Computed values

Calculations on Al3PAs2 (space group P3m1) (+2.4% biaxial strain in the (0001) plane) with PBE+D3(BJ) yield a cell volume per atom of 22.7 A^3/atom.
With MACE-MPA-0 (machine-learned potential), we obtain for RuNiAl2 (space group P4/mmm) a cell volume per atom of 12.9 A^3/atom.
In the lab, unstrained SrSi2 (I41/amd) shows a volume of 22.63 Å³/atom (diffraction). Calculations on β-SrSi2 (space group I4_1/amd) ((110) biaxial strain, ε = -1.5%) with RPBE yield a cell volume per atom of 23.3 A^3/atom.
With MACE-MPA-0 (machine-learned potential), we obtain for MnB2VO6 (space group R-3) a cell volume per atom of 9.8 A^3/atom.
Calculations on hexagonal Ta2NbN3 (tantalum niobium nitride) (space group P-6) with PBEsol yield a cell volume per atom of 11.2 A^3/atom.
Calculations on orthorhombic ZrV4N5 (zirconium vanadium nitride) (space group Immm) with PBEsol yield a cell volume per atom of 9.2 A^3/atom.
Calculations on orthorhombic Ba3Ti2SnO9 (barium titanium tin oxide) (space group Cmmm) ((010) biaxial strain, ε = +1.5%) with SevenNet-0 (machine-learned potential) yield a cell volume per atom of 13.9 A^3/atom.
In experiments on Al4Zr2C5 (R3m), the volume is 11.86 Å³/atom (diffraction). With PBEsol, we obtain for Al4Zr2C5 (space group R-3m) a cell volume per atom of 11.9 A^3/atom.
Calculations on HfZrN2 (space group Amm2) with MACE-MPA-0 (machine-learned potential) yield a cell volume per atom of 12.0 A^3/atom.
Calculations on hexagonal Zr5CuPb3 intermetallic (space group P6_3/mcm) with EAM (force field) (remark: doubtful: it relaxed to a cell whose proportions differ from the given one's by over 8%) yield a cell volume per atom of 26.2 A^3/atom.
With PET-OMat-S (machine-learned potential), we obtain for SnGeTe2 (space group R-3m) (-1% uniaxial strain along [11-20]) a cell volume per atom of 29.8 A^3/atom.
With MACE-MPA-0 (machine-learned potential), we obtain for GeSiO4 (space group Fmmm) (at 3 GPa) a cell volume per atom of 19.2 A^3/atom.
Experimentally, CdTe (F-43m) has a volume of 34.01 Å³/atom (diffraction). With revPBE+D3(BJ), we obtain for wurtzite CdTe (space group P63mc) a cell volume per atom of 33.8 A^3/atom.
Calculations on Al5BN6 (space group P3m1) (at 2.5 GPa) with MACE-MPA-0 (machine-learned potential) yield a cell volume per atom of 9.8 A^3/atom.
With rev-vdW-DF2, we obtain for MgZnTe2 (space group Amm2) a cell volume per atom of 27.9 A^3/atom.
Calculations on NdAuPb (space group P63/mmc) with PBEsol yield a cell volume per atom of 24.8 A^3/atom.
In experiments on TaVO5 (Pnma) at ambient pressure, the volume is 16.19 Å³/atom (diffraction). With PBEsol, we obtain for TaVO5 (space group Cmmm) (at 3 GPa) a cell volume per atom of 16.7 A^3/atom.
Calculations on orthorhombic MnFe7B4 (manganese iron boride) (space group Cmm2) with PET-OMat-S (machine-learned potential) yield a cell volume per atom of 9.1 A^3/atom.
With PBEsol, we obtain for tetragonal LaYAl2O6 (lanthanum yttrium aluminum oxide) (space group I-42m) ([100] axis strained uniaxially by -2.4%) a cell volume per atom of 10.3 A^3/atom.
Calculations on monoclinic ordered Si0.125Ge0.875 (space group Cm) ((010) biaxial strain, ε = +1%) with PET-OMAD-S (machine-learned potential) yield a cell volume per atom of 22.7 A^3/atom.
Calculations on Mg2Ni (space group P6222) (at 20 GPa) with PBE yield a cell volume per atom of 14.0 A^3/atom.
Calculations on cubic Hf4CoIr3Sb4 (hafnium cobalt iridium antimonide) (space group P-43m) with r2SCAN yield a cell volume per atom of 20.2 A^3/atom.
With PBE, we obtain for hexagonal Pt2Au2CdGe (platinum gold cadmium germanide) (space group P-6m2) (under 4.5 GPa pressure) a cell volume per atom of 16.9 A^3/atom.
Calculations on CaSrTi2O6 (space group Amm2) (-1% biaxial strain in the (001) plane) with r²SCAN+D3(BJ)-ATM yield a cell volume per atom of 11.5 A^3/atom.
Calculations on monoclinic ordered W0.25Mo0.75STe (space group Pm) ((001) biaxial strain, ε = -1.5%) with rev-vdW-DF2 yield a cell volume per atom of 21.3 A^3/atom.
When Al2Pt (Fm-3m) is measured, the volume is 17.20 Å³/atom (diffraction). With PBE, we obtain for tetragonal Al2Pt intermetallic (space group P4/mmm) a cell volume per atom of 17.8 A^3/atom.
Calculations on Sn2S3Se (space group Imm2) with MACE-MPA-0 (machine-learned potential) yield a cell volume per atom of 24.9 A^3/atom.
With PET-OMat-S (machine-learned potential), we obtain for RuCoNiSi6 (space group P3m1) a cell volume per atom of 13.8 A^3/atom.
Calculations on rhombohedral ordered LaGa0.5Al0.5O3 (space group R-3) with MACE-MPA-0 (machine-learned potential) yield a cell volume per atom of 11.6 A^3/atom.
Calculations on LaLuAl2O6 (space group R32) (-1.2% biaxial strain in the (0001) plane) with r2SCAN yield a cell volume per atom of 10.3 A^3/atom.
With GFN1-xTB (tight binding), we obtain for tetragonal HfGeSi4N8 (space group I-4) ([001] axis strained uniaxially by +1%) a cell volume per atom of 11.3 A^3/atom.
Experiment gives unstrained CuGaO2 (R-3m) a volume of 11.32 Å³/atom (diffraction). Calculations on 2H delafossite CuGaO2 ((11-20) biaxial strain, ε = +0.5%) with LDA yield a cell volume per atom of 10.7 A^3/atom.